Simulation summary

| Crystal | Symmetry | Case | Method | Remark | Top optical phonon [cm⁻¹] | measured |
|---|---|---|---|---|---|---|
| orthorhombic cadmium mercury fluoride Cd<sub>2</sub>HgF<sub>6</sub> | Immm | - | SevenNet-l3i5 (machine-learned potential) | without LO-TO splitting | 350 | - |
| rhombohedral WS<sub>2</sub> | - | - | PBE+D3(BJ) | without LO-TO splitting | 433 | WS2 (P63/mmc): highest zone-centre phonon 438.3 cm⁻¹ (powder, 300 K, infrared reflectance) |
| 2H-WSe<sub>2</sub> | - | under uniaxial strain of +1% in the [11-20] direction | CHGNet 0.3.0+D3(BJ) (machine-learned potential) | without LO-TO splitting | 289 | unstrained WSe2 (P63/mmc): highest zone-centre phonon 310 cm⁻¹ (resonant Raman scattering) |
| tetragonal yttrium scandium nitride YScN<sub>2</sub> | P4/mmm | - | SevenNet-0 (machine-learned potential) | without LO-TO splitting | 498 | - |